Computed values

At the r²SCAN level, BaFe2PbO6 [P4/mmm] shows a highest spin magnetic moment among all atomic sites of 3.322 μB.

At the GLLB-SC level, Ti2N2O [Cmc2_1] ((010) biaxial strain, ε = -0.75%) (remark: doubtful) shows an orientationally averaged effective hole mass (harmonic average) of 2.832 m_e.

According to PET-MAD-S 1.6 (machine-learned potential), BaCaTiNbO6 [P4mm] (15 GPa) has a volume of 12 Å³/atom.

At the PW91 level, Ni2TlAl [P4/mmm] shows a density of states within about 0.2 eV of the Fermi energy of 0.475 states/eV per atom and a mean Fermi velocity ⟨vF⟩ of 6.536 10⁵ m/s.

At the MACE-MPA-0+D3(BJ) (machine-learned potential) level, CdCl2-type nickel(II) chloride [R-3m] ((0001) plane strained biaxially by -4.5%, remaining dimensions unchanged) (remark: without LO-TO splitting) shows a highest Γ-point phonon frequency of 264 1/cm.

According to WC, Co2FeAl [Fm-3m] (+1% uniaxial strain along [001]) has a theoretical E_gap of 0.0 eV.

According to GGA-PBEsol, TaNb [Cmmm] (applied [010]–[001] shear of +2.25%) has an average nearest-neighbor distance of 2.835 Å, a shortest Ta–X distance (X in the first shell) of 2.835 Å and a longest Ta–neighbour distance in the first coordination sphere of 2.842 Å.

According to r²SCAN+rVV10, RePt3S6Se2 [P2/m] has a magnetic moment of 0.2 μB per atom.

According to rev-vdW-DF2, WPI [P-6m2] has a volume of 20 Å³/atom.

At the PET-OMAD-S+D3(BJ) (machine-learned potential) level, ZnAl2O4 spinel [Fd-3m] (-2.4% biaxial strain in the (001) plane) shows an E_strain of 9.482 meV atom⁻¹ and a direction-averaged in-plane stress σip (positive for tension) of -6.937 GPa.

At the r²SCAN level, SnGe4Si7 [Cm] (remark: doubtful) shows an electron effective mass m* of 0.37 m_e.

At the SevenNet-l3i5 (machine-learned potential) level, SnGe2Si3N8 [C2] shows a bulk modulus B0 of 204 GPa.

At the PET-OMat-S (machine-learned potential) level, Cu2SSe [P3m1] shows a volume of 19 Å³/atom.

According to LDA, TaW3O8 [Pmmm] (-2.25% biaxial strain in the (100) plane) has a density of states within about 0.4 eV of the Fermi energy of 0.424 states/eV per atom.

According to GLLB-SC, ZnCdSeTe [Pmm2] (+2% strain applied along the [010] axis) has an orientationally averaged effective hole mass (harmonic average) of 0.230 m_e.

According to HSE06@PBE, HfWO5 [I4mm] (2.5 GPa) has a theoretical E_gap of 3.3 eV.

According to PBE+D3(BJ), TiPS3 [R-3] (on the lattice of TiPSe3) has a density of states within about 0.2 eV of the Fermi energy of 0.509 states/eV per atom, a spin polarization near the Fermi level of 13.96 % and a highest spin magnetic moment among all atomic sites of 0.647 μB.

According to GGA-PBE, HfGeSi2O8 [I-4m2] (-0.8% biaxial strain in the (001) plane) has an a-axis length of 6.394 Å, a c-axis length of 6.069 Å, a density of 5.827 g/cm³, an average nearest-neighbor distance of 1.706 Å, a shortest O–X distance (X in the first shell) of 1.625 Å and a longest O–neighbour distance in the first coordination sphere of 1.657 Å.

At the r²SCAN level, rock-salt NaBr [Fm-3m] shows a density of 3.274 g/cm³, an average nearest-neighbor distance of 2.966 Å, an a-axis length of 5.932 Å and a mean Br-site bond distance (CN = 6) of 2.966 Å. In experiments on it, the density is 3.2 g/cm³ (single crystal, 293 K) and a = 5.96 Å (rock-salt (B1), 298 K).

According to GGA-PBEsol, titanium orthosilicate [Imm2] (remark: doubtful) has an orientationally averaged effective hole mass (harmonic average) of 1.725 m_e.

According to PET-OMat-S (machine-learned potential), HfZrO4 [P-4m2] has a lowest zone-centre optic mode frequency (negative when imaginary) of 73.49 1/cm.

At the MS2 level, LiCuIn2Se4 [I-4] ((001) biaxial strain, ε = -0.5%) shows an electron effective mass m* of 0.12 m_e.

At the SevenNet-0 (machine-learned potential) level, In3Al2BN6 [Cm] shows an E_f of -0.4 eV atom⁻¹.

At the r²SCAN+D3(BJ) level, TaWS2Se2 [P3m1] ((0001) biaxial strain, ε = -0.5%) shows an a-axis length of 3.290 Å, a c-axis length of 25.36 Å, a density of 8.197 g/cm³, an average nearest-neighbor distance of 2.485 Å, a shortest Se–X distance (X in the first shell) of 2.536 Å and a longest Se–neighbour distance in the first coordination sphere of 2.572 Å.

According to rev-vdW-DF2, Hf3VC4 [Pm-3m] has an E_f of -0.8 eV atom⁻¹.

According to LDA, Fe2Co2Pd [I4mm] ((100) plane strained biaxially by +2.25%, remaining dimensions unchanged) has a density of states within about 0.2 eV of the Fermi energy of 0.805 states/eV per atom, a spin polarization near the Fermi level of -43.47 %, a highest spin magnetic moment among all atomic sites of 2.695 μB, an E_strain of 16.90 meV atom⁻¹ and a direction-averaged in-plane stress σip (positive for tension) of 10.29 GPa.

At the optB88-vdW level, CrTiCN [R3m] ((0001) plane strained biaxially by -3%, remaining dimensions unchanged) shows a density of states within about 0.2 eV of the Fermi energy of 0.678 states/eV per atom, a mean Fermi velocity ⟨vF⟩ of 2.209 10⁵ m/s and a spin polarization near the Fermi level of 42.38 %.

According to PBE+D3(BJ), TiSnS4 [P3m1] (1.5 GPa) has a relative change in volume ΔV/V0 of -3.712 %.

At the LDA level, V4SeTe7 [P3m1] (with the lattice vectors of Mo4SeTe7) shows a density of states within about 0.4 eV of the Fermi energy of 0.820 states/eV per atom, a spin polarization near the Fermi level of -8.37 % and a highest spin magnetic moment among all atomic sites of 0.528 μB.

At the GGA-PBE level, PbHfO3 [I4/m] shows a volume of 17 Å³/atom. When PbHfO3 (Pbam) is measured, the volume is 14.12 Å³/atom (diffraction).

At the GGA-PBEsol level, RuGe [Pm-3m] (uniaxial [001] strain of +2.4%, laterally clamped) shows a lowest zone-centre optic mode frequency (negative when imaginary) of 157.1 1/cm.

According to PET-OMat-S (machine-learned potential), HfRhGe [P-62m] ((0001) plane strained biaxially by -3%, remaining dimensions unchanged) has an E_strain of 37.06 meV atom⁻¹ and a direction-averaged in-plane stress σip (positive for tension) of -12.87 GPa.